| formula | space group | system | theory | remark | VBM depth below vacuum [eV] | expt. |
|---|---|---|---|---|---|---|
| PbBr2 | Cmce, No. 64 | sheet, number of layers: 3 | rev-vdW-DF2 | - | 7.03 | - |
| ZnHgTe2 | R3m, No. 160 | (11-20) slab, thickness t = 8.9 Å | DFT (PBEsol) | - | 5.09 | - |
| KCaCO3F | - | (11-20) film, about 8 Å thick | r²SCAN+rVV10 | - | 6.08 | - |
| Pb6S5Se | P-3m1 | (10-10) surface, 3.7 Å film | DFT (PBEsol) | - | 4.57 | - |
| B2NP | - | (11-20) film, ~7 Å thick, indexed on the ordered crystal's axes, outermost P replaced by As | PBEsol+D3 | - | 4.82 | - |
| wolframite-type VInO4 | - | (0 1 0) slab, thickness t = 11.5 Å | DFT (PBE) | - | 6.92 | - |
| Al4P3As | R3m, No. 160 | (11-20) slab, thickness t = 9.8 Å | HSE06 hybrid DFT | - | 6.05 | - |
| chalcopyrite MgGeAs2 | - | (1 1 0) slab, thickness t = 6.3 Å | DFT-LDA | - | 5.18 | - |
| CuPt-ordered GaInSb2 | - | (11-20) slab, thickness t = 11.4 Å | PW91 | - | 4.58 | - |
| AgNaClBr | R3m, No. 160 | (11-20) slab, thickness t = 8.3 Å | HSE06 hybrid DFT | - | 6.67 | - |
| PtCs2C2 | P-3m1, No. 164 | (11-20) slab, thickness t = 11.5 Å | r2SCAN meta-GGA | - | 1.81 | - |
| GaAs | - | (110) film, about 10 Å thick, with Sb for the outermost As | r²SCAN+rVV10 | - | 4.66 | - |
| Mg3ICl5 | P31m, No. 157 | sheet, 1L | r²SCAN+rVV10 | - | 7.52 | - |
| Sb2Te3 | R-3m, No. 166 | sheet, number of layers: 2 | HSE06 hybrid DFT | - | 4.83 | - |
| GaInPAs | P3m1, No. 156 | (11-20) slab, thickness t = 6.2 Å | PBE+D3 | - | 5.39 | - |
| Ga2SeS | P3m1, No. 156 | sheet, number of layers: 2 | revPBE+D3 | doubtful | 5.76 | - |
| rutile-type ZnF2 | - | (1 1 0) slab, thickness t = 6.8 Å | r2SCAN meta-GGA | - | 8.70 | - |
| GaInAsBi | P3m1, No. 156 | (11-20) slab, thickness t = 6.5 Å | DFT-LDA | - | 4.92 | - |
| In4Al2Te3Se3 | - | sheet | r2SCAN meta-GGA | doubtful | 5.82 | - |
| beta-Y2Si2O7 | - | (1 1 0) slab, thickness t = 16.3 Å | DFT (PBE) | - | 6.31 | - |
| Bi5SbTe9 | Cm, No. 8 | sheet, number of layers: 2 | DFT-LDA | - | 5.16 | - |
| Mo3Se2S4 | P1, No. 1 | sheet, 1L | PBE+D3(BJ) | - | 5.63 | - |
| cubic ZnS | - | (1 1 0) slab, thickness t = 3.9 Å | DFT (PBE) | - | 6.13 | ionisation energy 7.5 eV ((110) face, photoemission) |
| thortveitite-type Lu2Si2O7 | - | (1 1 0) slab, thickness t = 10.7 Å | DFT (PBE) | - | 6.54 | - |